When CdPbSeTe (P4/nmm) (at 3 GPa) is calculated with MS-B86bl, the average volume per atom is 27.8 Å³/atom. When MoCu₈ (No. 139) is calculated with GFN1-xTB (tight binding), the average volume per atom is 15.5 Å³/atom. We ran HSE06 on ScAg₅ (No. 12) (+1% biaxial strain in the (010) plane) and found that its average volume per atom is 18.4 Å³/atom. As measured, GeO2 (P42/mnm) has a volume of 9.22 Å³/atom (diffraction). When GeO₂ (No. 61) is calculated with vdW-DF3-opt1, the average volume per atom is 9.9 Å³/atom. We ran PBEsol on Ti₈Ge (No. 139) (+2% uniaxial strain along [110]) and found that its average volume per atom is 16.2 Å³/atom. When ScInGaCoO₆ (No. 146) is calculated with HSE06, the average volume per atom is 10.5 Å³/atom. When V₆NiGe (No. 200) is calculated with PBEsol, the average volume per atom is 12.7 Å³/atom. When NdNi₄Cu (No. 65) (-1.5% biaxial strain in the (001) plane) is calculated with PET-OMat-S (machine-learned potential), the average volume per atom is 13.9 Å³/atom. We ran r²SCAN+rVV10 on BTe (No. 42) and found that its average volume per atom is 21.2 Å³/atom. We ran BEEF-vdW on TaWC₂ (No. 44) and found that its average volume per atom is 11.1 Å³/atom. When Mg₂TaN₃ (No. 15) (-1.5% uniaxial strain along [010]) is calculated with HSE06, the average volume per atom is 12.1 Å³/atom. When Heusler TiRu₂Ga is calculated with rSCAN, the average volume per atom is 13.9 Å³/atom. When Ta₅CoRu₅Pt (No. 44) is calculated with HSE06, the average volume per atom is 15.1 Å³/atom. We ran CHGNet 0.3.0 (machine-learned potential) on Ag₂GeTe₃ (No. 36) (-4.5% biaxial strain in the (100) plane) (remark: doubtful: it relaxed to a cell whose proportions differ from the given one's by over 8%) and found that its average volume per atom is 30.5 Å³/atom. We ran PET-OMat-S (machine-learned potential) on Pb₂CdSnTe₄ (No. 160) and found that its average volume per atom is 33.2 Å³/atom. When In₂Al₂PAs₃ (No. 35) (+3% biaxial strain in the (001) plane) is calculated with PBEsol, the average volume per atom is 25.3 Å³/atom. When Mn2Li5Ga (Pbam) is calculated with PBEsol, the average volume per atom is 15.3 Å³/atom. We ran PET-MAD-S 1.6+D3(BJ) (machine-learned potential) on WSSe (No. 160) and found that its average volume per atom is 19.1 Å³/atom. We ran r²SCAN on Co₂NiIr₂Al₅ (No. 2) (P-1 order) and found that its average volume per atom is 12.3 Å³/atom. We ran MACE-MPA-0 (machine-learned potential) on Ta₂MoPd₉ (No. 123) (+1.2% biaxial strain in the (001) plane) and found that its average volume per atom is 15.8 Å³/atom. When V4C2InSn (P-6m2) is calculated with MACE-MPA-0 (machine-learned potential), the average volume per atom is 13.6 Å³/atom. We ran PBEsol on Sn₅S₂SeTe₂ (No. 166) and found that its average volume per atom is 27.0 Å³/atom. When MoRuCoSi₃ (No. 25) is calculated with r²SCAN, the average volume per atom is 14.5 Å³/atom. When Mg₃TaAu₄ (No. 123) is calculated with OFR2, the average volume per atom is 17.0 Å³/atom.